{"compound": "As4MgNa2Rb2Zn3", "space_group": "Fmm2", "system": "4.5 GPa", "method": "r2SCAN meta-GGA", "calculated smallest direct gap [eV]": 1.054}
{"compound": "NaAg2ScCl6", "space_group": "R-3", "system": "+2% uniaxial strain along [1-100], other dimensions held", "method": "GGA-PBEsol", "calculated smallest direct gap [eV]": 2.897}
{"compound": "La6MoO12", "space_group": "R-3", "system": "4 GPa", "method": "DFT-LDA", "calculated smallest direct gap [eV]": 2.470}
{"compound": "orthorhombic antimony selenide", "system": "biaxial ε∥ = -3%, (100) plane", "method": "HSE06+D3", "calculated smallest direct gap [eV]": 1.337, "energy relative to the unstrained cell [meV/atom]": 11.31, "mean in-plane stress, positive in tension [GPa]": -2.152, "expt.": "unstrained Sb2Se3 (Pnma): smallest direct gap 1.22 eV"}
{"compound": "tetragonal silver indium selenide", "method": "ωB97X", "calculated smallest direct gap [eV]": 4.778, "expt.": "band gap 1.24 eV (chalcopyrite)"}
{"compound": "BaO8Si2Sr2Zn", "space_group": "P-3m1", "method": "DD-r2SCANH", "calculated smallest direct gap [eV]": 8.221}
{"compound": "Hf2SnS6", "space_group": "P-3m1", "system": "at 1 GPa", "method": "r2SCAN+D3(BJ)+SOC", "calculated smallest direct gap [eV]": 2.043}
{"compound": "BiRhZr", "space_group": "F-43m", "system": "biaxial ε∥ = -1%, (001) plane", "method": "TASK", "calculated smallest direct gap [eV]": 1.595}
{"compound": "BrClCs2", "space_group": "P4/mmm", "method": "GGA-PBEsol", "calculated smallest direct gap [eV]": 4.506}
{"compound": "AgBa2Cu3O4", "space_group": "C2/m", "system": "uniaxial strain ∥ [010]: +1%", "method": "HSE06 hybrid DFT", "calculated smallest direct gap [eV]": 2.814}
{"compound": "TlScTe2", "space_group": "R3m", "method": "r2SCAN+rVV10", "calculated smallest direct gap [eV]": 0.923}
{"compound": "Li5NBr2", "space_group": "Immm", "method": "M08-SO", "calculated smallest direct gap [eV]": 5.026}
{"compound": "CsFH2Sr", "space_group": "P4/mmm", "system": "biaxial ε∥ = +3%, (001) plane", "method": "MN15", "calculated smallest direct gap [eV]": 5.159}
{"compound": "MgS4SeZn4", "space_group": "R3m", "system": "biaxial ε∥ = +1%, (0001) plane", "method": "DFT-LDA", "calculated smallest direct gap [eV]": 1.692}
{"compound": "AuAgSe4", "space_group": "P2/c", "method": "GGA-PBEsol", "remark": "doubtful: the gap is so narrow that the bands may be crossed or inverted", "calculated smallest direct gap [eV]": 0.635}
{"compound": "Ga3Hg3I3SeTe2", "space_group": "P31m", "method": "ωB97X", "calculated smallest direct gap [eV]": 5.567}
{"compound": "cinnabar-type CdTe", "space_group": "P3121", "method": "HSE06 hybrid DFT", "calculated smallest direct gap [eV]": 0.948, "expt.": "CdTe (β, F-43m): band gap 1.44 eV (300 K)"}
{"compound": "Al2GaP3", "space_group": "P3m1", "system": "8 GPa", "method": "DD-PBE0", "calculated smallest direct gap [eV]": 3.217}
{"compound": "Cd4S5Te2Zn3", "space_group": "R3m", "method": "r2SCAN meta-GGA", "remark": "doubtful: the gap is so narrow that the bands may be crossed or inverted", "calculated smallest direct gap [eV]": 0.062}
{"compound": "LaNbO4", "space_group": "I41/a", "system": "+0.8% biaxial strain in the (001) plane", "method": "HISS", "calculated smallest direct gap [eV]": 6.763, "energy relative to the unstrained cell [meV/atom]": 1.482, "mean in-plane stress, positive in tension [GPa]": 2.094, "expt.": "LaNbO4 (C2/c): optical gap 4.35 eV (from a fit that allows for excitons, at an unstated temperature, by diffuse reflectance, on a powder)"}
{"compound": "CsF6GeLi", "space_group": "P312", "method": "RS-DDH", "calculated smallest direct gap [eV]": 11.82}
{"compound": "orthorhombic silicon disulfide", "system": "uniaxial strain ∥ [100]: +3%", "method": "DD-RSH-CAM", "calculated smallest direct gap [eV]": 5.631}
{"compound": "GaGe3H12N", "space_group": "R3m", "method": "HSE06+D3", "calculated smallest direct gap [eV]": 5.477}
{"compound": "Ca2Sn (dicalcium stannide)", "space_group": "Fm-3m", "system": "in the Ca2Ge lattice", "method": "M08-SO", "calculated smallest direct gap [eV]": 2.870, "expt.": "unstrained Ca2Sn (Pnma): band gap 0.9 eV (298 K, from conductivity slope or optical absorption edge, not stated which)"}